Formula	Symmetry	Case	Method	Remark	Volume per atom [Å3/atom]	observed
ordered CdS0.5Se0.5	I41/amd	under an applied pressure of 2 GPa	optB88-vdW	-	21	-
Ca10CuAg	I4/mmm	-	PET-OMat-S (machine-learned potential)	-	36	-
La2Ga2O2Se3S	Pmc21	-	HSE06	-	20	-
Mn3CdTe4 (manganese cadmium telluride)	P-43m	-	PBEsol	not the ground state	31	-
La2Sc2InN5 (lanthanum scandium indium nitride)	R3m	-	PET-OMat-S (machine-learned potential)	-	14	-
BaSrF2	R-3m	-1.5% biaxial strain in the (0001) plane	r2SCAN+SOC	-	28	-
ordered In0.25Al0.75Sb	I-42m	+1% biaxial strain parallel to (100)	PBEsol	-	31	-
ScInS2 (scandium indium sulfide)	R3m	-	PET-OMat-S (machine-learned potential)	-	23	-
BaMn2Bi2 intermetallic	I4/mmm	-	MACE-MPA-0 (machine-learned potential)	-	28	-
NbRu2Mo3 intermetallic	Amm2	-	HISS	-	15	-
PdAu2Zn	I-4m2	-	HSEsol	-	15	-
cadmoselite (CdSe)	-	uniaxially strained by +1.5% along [11-20]	bond-order (force field)	-	28	unstrained CdSe (P63mc): volume = 28.05 Å³/atom (diffraction)
Sr2OsH6	Fm-3m	-	r2SCAN	-	12	-
Mg3BN3	P63/mmc	-	r2SCAN	-	12	volume = 12.46 Å³/atom (diffraction)
LuRuSn intermetallic	P4/nmm	-	HSE06	-	22	-
ordered Sc0.5In0.25Ga0.25N	P2/m	+2.4% biaxial strain parallel to (001)	PBEsol	-	11	-